Calculated properties

At the rVV10 level, In2Te2BrI (space group Cm) shows a wavenumber of the lowest-lying optical phonon at the Brillouin zone centre (negative if imaginary) of 22.27 1/cm.

At the r2SCAN level, Au₂AgPd₉ (space group P3̄m1) shows an electronic density of states near the Fermi level (within about 0.4 eV) of 1.141 states/eV per atom, a maximum zone-centre phonon frequency ω_max of the modelled cell of 205.6 1/cm and a mixing energy relative to Pd₃Ag and Pd₃Au in the Pm3̄m structure of -2.851 meV atom⁻¹.

At the PBEsol+D3(BJ) level, Cu₂BaO₂ (space group I4₁/amd) (+2.25% shear, axes [001] and [100]) shows a theoretical energy gap of 1.29 eV.

According to PBEsol, yttrium dialuminide (space group P6/mmm) (+2% biaxial strain parallel to (0001)) has an electronic density of states near the Fermi level (within about 0.2 eV) of 0.403 states/eV per atom, a mean magnitude of the group velocity on the Fermi surface of 5.712 10⁵ m/s and a mean in-plane stress (negative in compression) of 2.837 GPa.

According to PBEsol, SnCs₂I₃Br (space group I4mm) (remark: doubtful: two programs disagree under PBEsol) has a mean clamped-ion dielectric constant of 5.894 and an isotropically averaged refractive index n(λ → ∞) of 2.428.

At the PBEsol level, In₂Cu₃Te₂ (space group R3̄m) shows a K0 of 39 GPa.

At the MACE-MPA-0 (machine-learned potential) level, Zn₃Rh₂IrZr₃ (space group P6̄2m) shows a shear modulus (VRH average) of 28.37 GPa, a modulus of elasticity (Hill average) of 79.25 GPa, an elastic tensor component C11 of 174.1 GPa, an elastic tensor component C12 of 109.3 GPa, an elastic tensor component C13 of 122.3 GPa and an elastic tensor component C33 of 125.0 GPa.

At the GFN1-xTB (tight binding) level, germanium carbide (space group P4₂/mnm) shows an average volume per atom of 13.1 Å³ per atom.

At the PET-OMAD-S (machine-learned potential) level, gallium(III) telluride (space group Cc) shows an E_f of -0.27 eV per atom. Experimentally, Ga2Te3 (F-43m) has a formation enthalpy of -193 kJ/mol (298 K, calorimetry).

According to r2SCAN, gallium (space group Cmcm) has an average volume per atom of 18.1 Å³ per atom. Experimentally, it has a volume of 18.68 Å³/atom (257 K, diffraction).

According to HSE03, RhRuSrP₂ (space group I4̄m2) has a theoretical energy gap of 0.00 eV.

According to PBEsol, Li2RaSiS4 (space group I-42m) has an average volume per atom of 22.2 Å³ per atom.

According to GAM, barium digermanide (space group P3̄m1) has an average volume per atom of 30.7 Å³ per atom. Experiment gives BaGe2 (I41/amd) a volume of 27.76 Å³/atom (diffraction).

At the r2SCAN+D3(BJ)-ATM level, Mg₄SiGeO₈ (space group P3m1) shows an E_f of -2.79 eV per atom.

According to r2SCAN, Ag₂SiS₃ (space group Cc) (ε_[010] = -3%, uniaxial) has a distance from silver to the furthest atom in its first coordination sphere of 2.624 Å and an average transverse strain of 1.294 %.

At the vdW-DF-cx level, Au₃Nb₄ (space group P6/mmm) (remark: doubtful) shows an electronic density of states near the Fermi level (within about 0.2 eV) of 0.983 states/eV per atom.